Calculated properties

With DFT-PBEsol, we obtain for half-Heusler YPtSb (-1.5% uniaxial strain along [111]) a mean atomic volume of 23.0 Å³ per atom. In the lab, unstrained YPtSb (F-43m) shows a volume of 23.05 Å³/atom (diffraction).
Calculations on MgPb2SnSeS3 (Pm) with DFT-HSE06 yield a mean atomic volume of 25.0 Å³ per atom.
Calculations on Ca3PBr3 (No. 221) (-0.5% uniaxial strain along [001]) with PET-OMat-S (machine-learned potential) yield a mean atomic volume of 29.2 Å³ per atom.
With DFT-r2SCAN, we obtain for L12 Ni3Si (-1% uniaxial strain along [110]) a mean atomic volume of 10.3 Å³ per atom.
Calculations on LaCu2InO4 (P-3m1) (+1.5% biaxial strain in the (0001) plane) with DFT-PBEsol yield a mean atomic volume of 16.2 Å³ per atom.
With r²SCAN+D3(BJ), we obtain for In3Ga5Se5S3 (P3m1) a mean atomic volume of 25.2 Å³ per atom.
With DFT-PBEsol, we obtain for Ag2HgGeSe3Te (No. 8) (at 2 GPa) a mean atomic volume of 25.6 Å³ per atom.
Calculations on B4N2PAs (No. 156) with r²SCAN-L yield a mean atomic volume of 9.3 Å³ per atom.